{"compound": "InCsSe₃", "space_group": "P2₁/c, #14", "method": "PBEsol", "theoretical minimum direct band gap [eV]": 1.363}
{"compound": "Cd₃Se₂Te", "space_group": "P6₃mc, #186", "method": "HSE06@PBE", "theoretical minimum direct band gap [eV]": 0.823}
{"compound": "ordered Cd₀.₅Zn₀.₅Te(112̄0)", "space_group": "P3m1, #156", "system": "film thickness 6.8 Å", "method": "HSE06@PBE", "theoretical minimum direct band gap [eV]": 2.614}
{"compound": "ordered In₀.₅Ga₀.₅As(112̄0)", "space_group": "P3m1, #156", "system": "film thickness 8.3 Å", "method": "HSE06", "theoretical minimum direct band gap [eV]": 1.887, "experiment": "bulk In0.5Ga0.5As (alloy, F-43m): band gap 0.81 eV"}
{"compound": "ordered GaP₀.₄As₀.₆(100)", "space_group": "Imm2, #44", "system": "film thickness 7.9 Å", "method": "HSE06@PBE", "theoretical minimum direct band gap [eV]": 1.754, "experiment": "bulk GaP0.4As0.6 (alloy, F-43m): band gap 1.91 eV (300 K)"}
{"compound": "HgTe", "system": "thin (110)-oriented layer, approx. thickness 14 Å, Se instead of the outermost Te", "method": "HSE06@PBE", "theoretical minimum direct band gap [eV]": 0.499}
{"compound": "CaLiN", "space_group": "Pnma, #62", "method": "HSE06@PBE", "theoretical minimum direct band gap [eV]": 2.451}
{"compound": "Li4AgCl5", "space_group": "I4/mmm", "system": "(100) surface, 5.6 Å film", "method": "HSE06", "theoretical minimum direct band gap [eV]": 2.769}
{"compound": "AgBaO₂", "system": "thin (001)-oriented layer, around 9 Å in thickness, indices relative to the ordered structure's axes", "method": "PBE+D3(BJ)", "theoretical minimum direct band gap [eV]": 0.873}
{"compound": "TiZrSr₂O₆(100)", "space_group": "I4/m, #87", "system": "film thickness 11.2 Å", "method": "PBE", "theoretical minimum direct band gap [eV]": 3.050}
{"compound": "AgP₂BiSe₆", "space_group": "R3̄, #148", "system": "2D form, 2-layer", "method": "r²SCAN+D3(BJ)", "theoretical minimum direct band gap [eV]": 1.904, "experiment": "AgP2BiSe6 (R-3): smallest direct gap 1.67 eV (at 20 K, by thermoreflectance, on a thin flake)"}
{"compound": "wurtzite ZnSe(112̄0)", "space_group": "P6₃mc, #186", "system": "film thickness 6.0 Å", "method": "HSE06@PBE", "theoretical minimum direct band gap [eV]": 3.317, "experiment": "bulk ZnSe (wurtzite, P63mc): band gap 2.8 eV (0 K, direct)"}
{"compound": "ferroelectric NbLiO₃(112̄0)", "system": "film thickness 7.8 Å", "method": "HSE06@PBE", "theoretical minimum direct band gap [eV]": 4.918, "experiment": "bulk NbLiO3 (R3c): smallest direct gap 4.0 eV (single crystal, 298 K, direct transition)"}
{"compound": "Bi2O2Se", "space_group": "I4/mmm", "method": "revPBE+D3(BJ)", "theoretical minimum direct band gap [eV]": 1.525}
{"compound": "Bi₂Te₃", "space_group": "R3̄m, #166", "system": "2D form, layer count 1", "method": "PBE+D3(BJ)", "theoretical minimum direct band gap [eV]": 1.318, "experiment": "bulk Bi2Te3 (R-3m): smallest direct gap 0.18 eV"}
{"compound": "CdCaF₄", "space_group": "C2/m, #12", "method": "PBEsol", "theoretical minimum direct band gap [eV]": 4.435}